- FeTiSr2O6 (Fm-3m), +3% axial strain in the [110] direction: vdW-DF2 uniaxial stress, positive in tension 2.220 GPa
- SnFe3 (Fm-3m): LAK (remark: doubtful: it includes the strain energy of another functional's geometry) formation energy 0.34 eV per atom
- ordered Hf0.75Zr0.25Se2 (I-42m): SevenNet-l3i5 (machine-learned potential) (remark: without LO-TO splitting) highest zone-center phonon 220 cm⁻¹
- AlSc2N3 (Immm), (001)-plane biaxial strain: +3%, cell clamped out of plane: r2SCAN (remark: doubtful) electron effective mass 0.36 electron masses
- RuSe2 (Pnnm): SevenNet-l3i5+D3(BJ) (machine-learned potential) formation energy -0.44 eV per atom; vs measured: RuSe2 (Pa-3): formation enthalpy = -162.1 kJ/mol (298.15 K, static decomposition pressures)
- zinc blende ZnTe: PBEsol (remark: without LO-TO splitting) highest zone-center phonon 182 cm⁻¹; vs measured: highest zone-centre phonon = 177 cm⁻¹ (zinc blende, single crystal, 300 K, off-resonance Raman)
- AlB2-type TiB2 (P6/mmm), at 4 gigapascals: PBEsol lattice constant a 3.005 Å, lattice constant c 3.166 Å, density 4.661 g/cm³, mean distance to the nearest neighbour 1.940 Å, shortest distance from B to its first shell of neighbours 1.735 Å, longest distance from B to its first shell of neighbours 1.735 Å; vs measured: TiB2 (AlB2 type, P6/mmm) at ambient pressure: density = 4.52 g/cm³ (X-ray density); TiB2 (P6/mmm) at ambient pressure: a = 3.028, c = 3.228 Å
- Pd (Fm-3m): r2SCAN bulk modulus 184 GPa; vs measured: bulk modulus = 180.8 GPa (298 K, isothermal)
- MnP-type NiGe, biaxially strained by +1.5% in the (001) plane: vdW-DF density of states within about 0.2 eV of the Fermi level 0.314 states/eV per atom
- Co6PtFe (P4/mmm), +5.4% [001]/[100] shear strain: PBEsol mean distance to the nearest neighbour 2.416 Å, shortest distance from Co to its first shell of neighbours 2.384 Å, longest distance from Co to its first shell of neighbours 2.620 Å
- MoP2 (C2/m): r2SCAN density of states within about 0.2 eV of the Fermi level 0.209 states/eV per atom
- GeScInSe4 (I-4m2): PBEsol volume 23.5 Å³ per atom